How well do first-principles methods describe SnBr4·5H2O (C2/c)?

Volume: expt.: 13.80 Å³/atom (100 K, diffraction) | calculated: r2SCAN+rVV10 13.37 Å³/atom